Pd1 Sn1 Zr1 (P6<sub>3</sub>mc) by MACE-MPA-0 (machine-learned potential) -> C<sub>44</sub> 65.28 GPa, Poisson's ratio (Voigt–Reuss–Hill average) 0.294, longitudinal sound velocity v<sub>l</sub> (polycrystalline) 4.383 km s⁻¹, S-wave velocity of the polycrystalline material 2.366 km s⁻¹, θ<sub>D</sub> from elastic constants 287.7 K
cubic perovskite calcium stannate (Pm-3m) by HSE06 (remark: without LO-TO splitting) -> highest Γ-point phonon frequency 755 cm^-1
Fe3 Ni2 (I4/mmm) by HSE06 -> computed electronic band gap 0.0 eV
Nb1 Si1 Ti1 (I4mm) by HISS -> computed electronic band gap 0.0 eV
Al4 Ge3 P4 Si1 (Cm), +2% isotropic strain within the (001) plane by r²SCAN -> first-shell Al bond distance (max.) 2.543 Å, (001) out-of-plane strain -1.030 %
AuBS2 (I-42d) by LDA (remark: without LO-TO splitting) -> highest Γ-point phonon frequency 629 cm^-1
Mo1 N1 Zr1 (P4/nmm), at 8 GPa by PBEsol -> volume per atom 13 Å^3/atom
ordered Ga<sub>0.4</sub>Sc<sub>0.6</sub>N (R3m) by SCAN0 -> computed minimum direct energy gap 4.305 eV
Se6 Sn1 Ta1 Ti1 (P3m1), +2% isotropic strain within the (10-10) plane by HSE06+D3(BJ) -> volume per atom 22 Å^3/atom
WC-type molybdenum phosphide by LDA -> volume per atom 14 Å^3/atom [expt.: volume = 14.35 Å³/atom (diffraction)]
Mg2 N4 Si1 Sn1 (I-42m) by PBEsol -> computed electronic band gap 1.3 eV
Ir1 Mg3 Si2 Y3 (P-62m) by HSE06 -> computed electronic band gap 0.0 eV